Computed values

Al3P2As (Imm2, #44) (under 3 GPa) was studied in MVS, where its theoretical direct gap E_g,dir equals 2.128 eV. Within r2SCAN meta-GGA, In2AlPSb2 (I-4m2, #119) (at the lattice parameters of In2AlAsSb2) is found to have a theoretical direct gap E_g,dir of 0.450 eV. Within PBEsol+D3(BJ), 2H-stannic sulfide (P-3m1, #164) (uniaxial ε_[11-20] = +2.4%, ε_⊥ = 0) is found to have a theoretical direct gap E_g,dir of 1.565 eV. In experiments on unstrained SnS2 (CdI2 type (C6), P-3m1), the smallest direct gap is 2.88 eV (direct transition, optical absorption). Within MGGAC, Te2As2Se (R-3m, #166) is found to have a theoretical direct gap E_g,dir of 1.013 eV. ordered CdS0.25Te0.75 (P3m1, #156) was studied in HSE06 hybrid DFT, where its theoretical direct gap E_g,dir equals 1.105 eV. Within HSE06 hybrid DFT, LiIBr2 (P63/mmc) is found to have a theoretical direct gap E_g,dir of 1.885 eV, a harmonic mean of the directional hole effective masses of 1.196 m₀, a second-order elastic constant C11 of 19.00 GPa, a second-order elastic constant C12 of 7.96 GPa, a second-order elastic constant C13 of 10.23 GPa and a second-order elastic constant C33 of 86.02 GPa. Within HSE06 hybrid DFT, P2O3 (Fdd2) is found to have a theoretical direct gap E_g,dir of 5.417 eV. Within DD-PBE0, LiAsF6 (Fm-3m) (on the lattice of LiPF6) is found to have a theoretical direct gap E_g,dir of 13.06 eV. Within DFT (PBEsol), AlN (aluminium nitride) (R3m, #160) (under 2.5 GPa) is found to have a theoretical direct gap E_g,dir of 4.192 eV. In the lab, AlN (F-43m) shows a smallest direct gap of 5.93 eV (film, spectroscopic ellipsometry). Within MN15, MgCdHg4Te6 (P3m1, #156) is found to have a theoretical direct gap E_g,dir of 1.269 eV. PCl2Br (P1) (on the lattice of AsCl2Br) was studied in evGW0@r²SCAN, where its theoretical direct gap E_g,dir equals 4.850 eV. wurtzite boron monophosphide (uniaxial ε_[11-20] = +1.6%, ε_⊥ = 0) was studied in r2SCAN meta-GGA, where its theoretical direct gap E_g,dir equals 2.746 eV. In the lab, BP (F-43m) shows a smallest direct gap of 4.25 eV (film, photo- and electroreflectance). LiNbS3 (Amm2, #38) was studied in DFT (PBEsol), where its theoretical direct gap E_g,dir equals 0.917 eV. HfSiO4 (hafnium(IV) silicate) (I41/amd, #141) ([110], [001] shear strain component = +4.5%) was studied in RS-DDH, where its theoretical direct gap E_g,dir equals 8.371 eV. Bi3SbS4Br4 (P1, #1) (biaxial ε_∥ = -1.2%, (100) plane) was studied in HSE06+D3(BJ), where its theoretical direct gap E_g,dir equals 2.318 eV, its strain energy equals 1.518 meV/atom and its average of the two in-plane principal stresses (tension taken as positive) equals -0.794 GPa. Within HSE06 hybrid DFT, SrO2 (strontium dioxide) (C2/c, #15) is found to have a theoretical direct gap E_g,dir of 5.356 eV.